DFT results

Within HSE06+D3, RbAg2SbS4 (P3221) is found to have a lattice constant a of 6.567 Å and a lattice constant c of 16.440 Å. In experiments on RbAg2SbS4 (P3221), a = 6.63, c = 16.7 Å (crystal structure determination). cubic CaZrO3 (Pm-3m, cubic) was studied in PBE0, where its lattice constant a equals 4.102 Å. As measured, it has a = 4.02 Å (diffraction). Within revTPSS, NaCl-type HfC is found to have a lattice constant a of 4.627 Å. As measured, HfC (Fm-3m) has a = 4.636 Å (powder, X-ray diffraction). LaAu2Ge2 (I4/mmm, tetragonal) was studied in B3LYP, where its lattice constant a equals 4.614 Å and its lattice constant c equals 10.451 Å. Measurements on it find a = 4.422, c = 10.45 Å (ThCr2Si2-type tetragonal, 300 K, powder XRD). spinel ZnCr2Se4 was studied in optB88-vdW, where its lattice constant a equals 10.586 Å. In experiments on ZnCr2Se4 (Fd-3m), a = 10.443 Å (cubic). K3GdF6 (P21/c, monoclinic) was studied in r2SCAN0, where its lattice constant a equals 6.323 Å, its lattice constant b equals 6.589 Å, its lattice constant c equals 10.860 Å and its cell angle β equals 124.02 degrees. Measurements on K3GdF6 (P21/c) find a = 6.376, b = 6.592 Å (single crystal, single-crystal X-ray diffraction, on the paper's own axes). B33 ZrNi (Cmcm, orthorhombic) was studied in B3LYP, where its lattice constant a equals 3.279 Å, its lattice constant b equals 10.143 Å and its lattice constant c equals 4.081 Å. Measurements on it find a = 3.268, b = 9.937, c = 4.101 Å (diffraction, on the paper's own axes). Within vdW-DF3-opt2, potassium red bronze (KMo3O9) is found to have a lattice constant a of 14.284 Å, a lattice constant b of 7.697 Å, a lattice constant c of 6.385 Å and a cell angle β of 92.44 degrees.